DFT results

* In3Ga2As4Sb in R3m: HSE06 calculated E_g 0.00 eV
* Y2NiZnO6 in R-3, (11-20) surface, 5.4 Å film: HSE06 avg. NN distance r_NN 1.923 Å, vertical distance between the film's topmost and bottommost nuclei 4.821 Å, min. internuclear distance 1.776 Å
* CoMgO3(0001) surface in R-3, rhombohedral, film thickness 18.0 Å: r2SCAN calculated E_g 0.00 eV
* AgAlS2 in Pna21, (010) surface, 7.9 Å film: HISS calculated E_g 3.79 eV [measured: bulk AgAlS2 (I-42d): band gap = 3.13 eV (single crystal, room-temperature gap)]
* B2Rh5Sc2Ti in P4/mbm, tetragonal, substitutional P impurity at the B site (P_B), sublattice concentration 1/8: MACE-MPA-0 (machine-learned potential) energy of substitution -0.26 eV
* LaPdAuIn in R3m, (11-20) surface, 4.7 Å film: optB88-vdW calculated E_g 0.00 eV
* CuNiP2Sr in I-4m2, tetragonal, substitutional Zn impurity at the Ni site (Zn_Ni), sublattice concentration 1/5: r2SCAN+rVV10 energy of substitution 0.80 eV
* ordered W0.25Mo0.75SSe in P-6m2, hexagonal, neutral antisite S on the Se sublattice (S_Se) (next to 3 Mo), 36-atom cell, chemical potentials of the pure elements: SevenNet-0+D3(BJ) (machine-learned potential) formation energy -0.49 eV
* GaNOZn in Pmc21, orthorhombic: r2SCAN volume per atom 11.7 Å^3/atom
* TaW4MoN6 in P3m1: HSE06 N(E) within ~0.4 eV of E_F 0.537 states/eV per atom
* Pt3RhRu4(110) surface in P4mm, tetragonal, film thickness 9.5 Å: HSE06 workfunction 5.21 eV
* F6MnNaRb2 in I4/mmm, tetragonal, substitutional Zn impurity at the Mn site (Zn_Mn), sublattice concentration 1/4: r2SCAN+rVV10 calculated largest eigenvalue gap in the neighborhood of the Fermi level 1.269 eV, calculated E_LUMO − E_HOMO 0.000 eV
* In5Ni2Zr in I4/mmm, tetragonal: SevenNet-l3i5 (machine-learned potential) arithmetic mean of the Voigt and Reuss shear moduli 16.62 GPa, modulus of elasticity (Hill average) 47.06 GPa, C11 111.3 GPa, C12 80.87 GPa, C13 83.76 GPa, C33 124.9 GPa
* Ba2SnTe3(11-20) surface in P-3m1, trigonal, film thickness 4.8 Å: LDA E_vac − E_VBM 4.15 eV
* AsLi9Sb2 in Immm, orthorhombic: PBEsol+D3(BJ) reciprocal of the direction-averaged inverse hole effective mass 0.292 m0, energy of mixing ΔE_mix (reference states: Li3Sb and Li3As, both in space group Fm-3m) 5.460 meV/atom
* Mo4Nb3W in P4/mmm, tetragonal, substitutional Ta impurity at the Mo site (Ta_Mo) (8-fold site), dopant: Ta, 12.5%: r2SCAN+SOC N(E) within ~0.4 eV of E_F 0.600 states/eV per atom
* CoGa3Sc3Sn2(10-10) surface in P-62m, hexagonal, film thickness 18.0 Å: r2SCAN-L workfunction 3.86 eV
* TaVSi2P2 in P4mm: PBEsol+DMFT largest screened d-shell local moment in the paramagnetic phase 0.108 μ_B, maximum instantaneous local moment of a d shell 1.785 μ_B, quasiparticle mass enhancement 1/Z 1.099
* Pd2SnTi2(0001) surface in R-3m, rhombohedral, film thickness 14.2 Å: vdW-DF (remark: doubtful: it includes the strain energy of another functional's geometry) surface formation energy 1.59 J m-2
* MoNbS3Se in Pm, monoclinic, 2D slab, 4-layer: HSE03 calculated E_g 0.00 eV
* Ge6Ni6Zr in P-31m, trigonal, substitutional Al impurity at the Ge site (Al_Ge) (site 2 of 3), sublattice concentration 1/18: r2SCAN energy of substitution -0.83 eV
* stannite Cu2HgGeS4 in I-42m: r2SCAN strong-absorption onset (α = 10 μm⁻¹) 1.675 eV, reflectance at 589 nm 28.82 %, refractive index at 589 nm 3.012, optical constant k at λ = 589 nm 0.911, refractive index at 193 nm 2.102, optical constant k at λ = 193 nm 1.390
* AuAg2In in I-4m2, (100) surface, 4.2 Å film: PBEsol (remark: doubtful) N(E) within ~0.2 eV of E_F 0.301 states/eV per atom
* BaFeSi3(100) surface in I4mm, tetragonal, film thickness 6.4 Å: PBEsol avg. NN distance r_NN 2.494 Å, vertical distance between the film's topmost and bottommost nuclei 4.682 Å, min. internuclear distance 2.218 Å
* Al4CoCu2 in R-3m, rhombohedral: PBEsol C13 74.72 GPa, C33 267.2 GPa, C44 66.31 GPa, largest on-site spin moment 0.650 μ_B, ν (Hill average) 0.289, speed of sound (longitudinal, polycrystalline) 6.266 km/s
* Cr in Im-3m, Co substituting for Cr, 12.5% Co: PBEsol+DMFT largest screened d-shell local moment in the paramagnetic phase 0.758 μ_B, maximum instantaneous local moment of a d shell 1.995 μ_B
* MoRh3Zn2 in P4/mmm, (101) surface, 10.9 Å film: r2SCAN+SOC surface formation energy 2.23 J m-2
* MgNbOsGa in F-43m: MACE-MPA-0 (machine-learned potential) volume per atom 15.7 Å^3/atom
* As2Au3CsRb2 in R-3m, rhombohedral: PBEsol calculated E_g 1.11 eV
* CrMnTiV(110) surface in F-43m, cubic, film thickness 6.2 Å: PBEsol (remark: doubtful) calculated E_g 0.00 eV
* FeO4Se in Pmn21, orthorhombic, substitutional N impurity at the O site (N_O) (site 1 of 3), dopant: N, 6.25%: r2SCAN (remark: not the ground state) a-axis length 6.004 Å, lattice constant b 4.983 Å, c-axis length 4.764 Å, mean dopant–nearest-neighbour distance 1.645 Å, volumetric strain based on volume per atom -0.931 %
* Ge2Ni3Pt3Si4 in Pmm2, orthorhombic, substitutional Al impurity at the Si site (Al_Si) (site 3 of 4), sublattice concentration 1/16: PET-OMat-S (machine-learned potential) energy of substitution -0.59 eV